Simulation summary

[hybrid DFT (HSE06)] tantalum pentoxide in Cmmm, no. 65: average volume per atom = 14 Å3/atom; vs experimental value: Ta2O5 (Pmmm): volume 12.73 Å³/atom (diffraction)
[DFT (PBEsol)] FeNi3B2 in Fmm2 (remark: not the ground state): average volume per atom = 9 Å3/atom
[DFT (PBEsol)] CdCu2GeTe4 in I-42m, no. 121, +0.8% [001] uniaxial strain: average volume per atom = 28 Å3/atom
[DFT (r2SCAN)] BaZrSiO5 in C2/c: average volume per atom = 14 Å3/atom
[revTPSS] cubic ceria, (110) in-plane biaxial strain of -4.5%: average volume per atom = 13 Å3/atom; vs experimental value: unstrained CeO2 (Fm-3m): volume 13.18 Å³/atom (298 K, diffraction)
[DFT (LDA)] CoGeN2 in P63/mmc: average volume per atom = 10 Å3/atom
[PBEsol+D3(BJ)] Cu3AsSe4 in P-43m, no. 215, at 0.5 GPa: average volume per atom = 20 Å3/atom
[DFT (PBEsol)] SnPtBaSi2 in I4mm, no. 107: average volume per atom = 22 Å3/atom
[DFT (PBEsol)] Rh2B in Pnnm, no. 58: average volume per atom = 12 Å3/atom
[r2SCAN+SOC] ScZrSnN in P-3m1: average volume per atom = 17 Å3/atom
[DFT (PBEsol)] TiGeO4 in P2/c: average volume per atom = 10 Å3/atom
[DFT (r2SCAN)] SnCuLiMgS4 in I-4, no. 82, (001) in-plane biaxial strain of +3%: average volume per atom = 22 Å3/atom
[DFT (r2SCAN)] Sn2KCsO3 in C2, no. 5: average volume per atom = 24 Å3/atom
[DFT (PBEsol)] Cs2CaSe2 in Ibam: average volume per atom = 40 Å3/atom
[vdW-DF-C09] PbCdS2 in R3m, no. 160: average volume per atom = 29 Å3/atom
[MACE-MPA-0 (machine-learned potential)] Pt5Ti in Cmmm, no. 65: average volume per atom = 15 Å3/atom
[DFT (r2SCAN)] BaCa2Si6 in R-3: average volume per atom = 23 Å3/atom
[DFT (r2SCAN)] GaInCu2Te4 in I-42m, no. 121, (001) in-plane biaxial strain of +1%: average volume per atom = 29 Å3/atom
[DFT (PBEsol)] In6NP2As3 in P3m1, no. 156: average volume per atom = 25 Å3/atom
[DFT (r2SCAN)] Ga2Cd2O5 in R3m, no. 160: average volume per atom = 13 Å3/atom
[hybrid DFT (HSE06)] AlIn5As6 in P3m1, no. 156: average volume per atom = 28 Å3/atom
[DFT (r2SCAN)] Rb2N2F in C2/m, no. 12: average volume per atom = 22 Å3/atom
[vdW-DF3-opt1] PtSr2H4 in I4/mmm, no. 139, (001) in-plane biaxial strain of -2%: average volume per atom = 14 Å3/atom
[DFT (PBEsol)] Li3NaB2F10 in C2/m, no. 12, (001) in-plane biaxial strain of -0.5%: average volume per atom = 11 Å3/atom
[PET-OMAD-S (machine-learned potential)] La2YGe in P4/mmm: average volume per atom = 26 Å3/atom
[PET-OMat-S (machine-learned potential)] Ag2RuSc3 in P4/mmm, no. 123, -1% [001] uniaxial strain: average volume per atom = 19 Å3/atom
[SevenNet-0 (machine-learned potential)] MgLiN3O6 in R3m, no. 160: average volume per atom = 12 Å3/atom
[r2SCAN+rVV10] LiTiRhPb in F-43m: average volume per atom = 16 Å3/atom
[DFT (r2SCAN)] TaMg4O5 in I4/m, no. 87: average volume per atom = 10 Å3/atom
[DFT (r2SCAN)] Pd2V in Immm, no. 71, -2.4% [001] uniaxial strain: average volume per atom = 14 Å3/atom; vs experimental value: unstrained Pd2V (Immm): volume 14.18 Å³/atom (diffraction)
[HSE06+D3] B4Se4Cl3F in Amm2: average volume per atom = 25 Å3/atom
[PET-MAD-S 1.6 (machine-learned potential)] SrRaSe2 in R-3m, no. 166: average volume per atom = 35 Å3/atom